Task: estimate the r2SCAN result for tetragonal WO3 (space group P4/ncc).
Answer: lattice parameter along the a axis 5.244 Å
As measured, WO3 (P4/ncc) has a = 5.288, c = 7.863 Å (diffraction).

Q: What does PBE give for InB3P2Sb2 (space group Pm, no. 6)?
A: The lattice parameter along the a axis is 5.460 Å, the lattice parameter b is 3.347 Å, the unit-cell parameter c is 8.382 Å, the density ρ is 5.183 g cm⁻³, the mean nearest-neighbor separation is 2.076 Å and the average In nearest-neighbor distance is 2.411 Å.

Q: What does PBE+D3(BJ) give for Pd replacing In (next to 1 Ga and 3 Se) in Ga2In2SSe3 (space group P3m1, no. 156) (1 in 8)?
A: The lattice parameter along the a axis is 3.849 Å, the unit-cell parameter c is 15.89 Å, the average bond length at the dopant site (4 nearest neighbors) is 2.474 Å and the change in average atomic volume is -2.111 %.

Q: What does PBE give for Te replacing Cl (next to 4 Br, 2 Cl, 4 Cs and 4 Rb) in Rb2Cs2Cl3Br (space group Pmm2, no. 25) (under +0.8% of biaxial strain in the (100) plane ({110} on the underlying tetragonal axes), 16.7% Te)?
A: The lattice parameter along the a axis is 5.981 Å, the lattice parameter b is 5.921 Å, the unit-cell parameter c is 8.395 Å, the average bond length at the dopant site (14 nearest neighbors) is 3.958 Å and the change in average atomic volume is 2.519 %.

Task: estimate the PBE result for Ca substituting for Ba in LiBaF3 (space group Pm-3m) (1 in 8).
Answer: lattice parameter along the a axis 4.046 Å and change in average atomic volume 0.126 %

Task: estimate the PBEsol result for Ag replacing Pt in MnP-type PtSi (12.5% Ag).
Answer: lattice parameter along the a axis 5.618 Å, lattice parameter b 3.609 Å, unit-cell parameter c 5.954 Å, average bond length at the dopant site (10 nearest neighbors) 2.696 Å and change in average atomic volume 1.328 %

Task: estimate the PBE result for Zn replacing Au in AuNaF4 (space group I4/mcm, no. 140) (1 in 4).
Answer: lattice parameter along the a axis 5.709 Å, unit-cell parameter c 10.61 Å, average bond length at the dopant site (4 nearest neighbors) 1.888 Å and change in average atomic volume -2.897 %

Task: estimate the PBEsol result for face-centered cubic Ru.
Answer: lattice parameter along the a axis 3.766 Å

Task: estimate the PBEsol result for Zn replacing In in cubic InAgCs2Cl6 (1 in 4).
Answer: lattice parameter along the a axis 10.32 Å, average bond length at the dopant site (6 nearest neighbors) 2.501 Å and change in average atomic volume -1.858 %

Q: What does PBEsol give for w-BN (space group P63mc)?
A: The lattice parameter along the a axis is 2.542 Å, the unit-cell parameter c is 4.205 Å, the density ρ is 3.501 g cm⁻³, the mean nearest-neighbor separation is 1.560 Å and the minimum interatomic distance is 1.560 Å.
Experiment gives it a = 2.553, c = 4.228 Å (wurtzite, XRD) and a density of 3.48 g/cm³ (wurtzite, 300 K).

Q: What does r2SCAN give for Ta2W3Ge2Si8 (space group Fmm2)?
A: The lattice parameter along the a axis is 4.609 Å, the lattice parameter b is 23.04 Å and the unit-cell parameter c is 7.995 Å.

Task: estimate the PBEsol result for LiSiNO (space group Pca21).
Answer: lattice parameter along the a axis 5.197 Å, lattice parameter b 6.358 Å, unit-cell parameter c 4.752 Å, density ρ 2.751 g cm⁻³, mean nearest-neighbor separation 1.719 Å and minimum interatomic distance 1.607 Å
In the lab, it shows a = 5.199, b = 6.389, c = 4.74 Å (on the paper's own axes).

Task: estimate the PBE result for Si replacing N (next to 3 Al and 1 In) in Al2GaIn3N6 (space group P3m1, no. 156) (1 in 18).
Answer: lattice parameter along the a axis 3.413 Å, unit-cell parameter c 16.72 Å, average bond length at the dopant site (4 nearest neighbors) 2.451 Å and change in average atomic volume 4.305 %

Q: What does PBEsol give for GaCoFeMn (space group F-43m, no. 216)?
A: The lattice parameter along the a axis is 5.623 Å.
Experimentally, it has a = 5.811 Å (300 K, powder X-ray diffraction).

Task: estimate the PBEsol result for Te replacing Cl in CrSr2O4Cl (space group Pbcm, no. 57) (1 in 4).
Answer: lattice parameter along the a axis 6.483 Å, lattice parameter b 7.471 Å, unit-cell parameter c 11.37 Å, average bond length at the dopant site (18 nearest neighbors) 3.522 Å and change in average atomic volume 1.026 %

Task: estimate the r2SCAN result for O replacing N in WTaN2 (space group P-6m2, no. 187) (5.56% O).
Answer: lattice parameter along the a axis 2.901 Å, unit-cell parameter c 5.826 Å, average bond length at the dopant site (6 nearest neighbors) 2.300 Å and change in average atomic volume 0.842 %

Q: What does rev-vdW-DF2 give for Bi replacing Se (site 1 of 4) in MoTaSe4 (space group P-3m1, no. 164) (12.5% Bi)?
A: The lattice parameter along the a axis is 3.347 Å, the unit-cell parameter c is 26.90 Å, the average bond length at the dopant site (3 nearest neighbors) is 3.085 Å and the change in average atomic volume is 2.042 %.

Q: What does r2SCAN give for Te replacing Cl in rocksalt CsCl (1 in 16)?
A: The lattice parameter along the a axis is 7.062 Å, the average bond length at the dopant site (6 nearest neighbors) is 3.710 Å and the change in average atomic volume is 2.507 %.

Q: What does r2SCAN give for Si substituting for As (site 3 of 3) in In3Ga2P2As3 (space group R3m) (11.1% Si)?
A: The lattice parameter along the a axis is 4.117 Å, the unit-cell parameter c is 51.02 Å, the average bond length at the dopant site (4 nearest neighbors) is 2.463 Å and the change in average atomic volume is -0.469 %.

Task: estimate the PBE result for 4H-SiC (under -1.5% of biaxial strain in the (0001) plane).
Answer: lattice parameter along the a axis 3.047 Å and unit-cell parameter c 10.18 Å
Measurements on unstrained SiC (4H, P63mc) find a = 3.08, c = 10.082 Å (298 K).

Task: estimate the PBE result for Ni replacing Si in ordered PdGe0.5Si0.5 (space group Pmc21, no. 26) (1 in 8).
Answer: lattice parameter along the a axis 3.403 Å, lattice parameter b 6.419 Å, unit-cell parameter c 5.741 Å, average bond length at the dopant site (8 nearest neighbors) 2.655 Å and change in average atomic volume -0.951 %

Q: What does PBEsol give for NaGeTaO5 (space group C2/c, no. 15)?
A: The lattice parameter along the a axis is 6.870 Å, the lattice parameter b is 8.934 Å, the unit-cell parameter c is 7.436 Å, the density ρ is 5.726 g cm⁻³, the mean nearest-neighbor separation is 1.875 Å and the angle between the a and c axes of the conventional cell is 115.0 deg.
Experimentally, it has a = 6.843, b = 8.916, c = 7.417 Å (diffraction structure determination, on the paper's own axes).

Task: estimate the r2SCAN result for Te replacing P (site 1 of 3) in Cu6Ca2P5 (space group I4/mmm, no. 139) (10% Te).
Answer: lattice parameter along the a axis 3.940 Å, unit-cell parameter c 27.05 Å, average bond length at the dopant site (5 nearest neighbors) 2.768 Å and change in average atomic volume 7.841 %

Q: What does PBE+D3(BJ) give for ordered MoS0.25Se1.75 (space group P3m1, no. 156)?
A: The lattice parameter along the a axis is 3.261 Å and the unit-cell parameter c is 25.29 Å.